| Compound | Symmetry | System | Method | Remark | Calculated direct gap Eg^dir [eV] | measured |
|---|---|---|---|---|---|---|
| zircon (O₄SiZr) | - | r2SCAN-optimized structure | G0W0 from HSE06 | - | 8.07 | - |
| PtS (platinum sulfide) | P4₂/mmc | - | r²SCAN+D4 | - | 0.82 | optical gap = 0.8 eV (tetragonal, B17, polycrystal) |
| NdScO3 | Pnma | on the r2SCAN structure | DD-RSH-CAM | 4f levels left out | 7.49 | NdScO3 (Pnma): band gap = 5.52 eV (film, ellipsometry) |
| sulvanite Cu₃NbS₄ | P-43m | - | B3LYP | - | 3.49 | - |
| rhombohedral CsGeI₃ | - | - | DFT-PBEsol | - | 0.54 | band gap = 1.63 eV |
| CuNb₃O₈ (copper niobium oxide) | P2₁/c | r2SCAN-optimized structure | LC-ωPBE | - | 6.67 | smallest direct gap = 1.45 eV (powder, optical absorption edge) |
| Ba₂GaSe₄ (barium gallium selenide) | P2₁/c | r2SCAN+rVV10 optimized structure | DFT-HSE06 | - | 1.91 | band gap = 1.63 eV (UV/vis/NIR diffuse reflectance) |
| BiCuOSe | P4/nmm | - | r²SCANh | - | 1.23 | - |
| B₁₂H₁₀O₂₄Zn | P2₁/c | r2SCAN+rVV10 optimized structure | LC-ωPBE | - | 13.53 | - |
| AsK₃Nb₂Se₁₁ | Cc | r2SCAN+rVV10 optimized structure | B3LYP | - | 2.41 | - |
| MnBr₂ (manganese bromide) | P-3m1 | - | DFT-HSE06 | - | 4.76 | MnBr2 (P-3m1): band gap = 4.4 eV (film, 1 layer, 1.7 K, scanning tunnelling spectroscopy) |
| Tl₄PbTe₃ (thallium lead telluride) | I4/mcm | - | DFT-HSE06 | - | 0.40 | band gap = 0.19 eV (tetragonal, single crystal, ellipsometry / UV-vis diffuse reflectance) |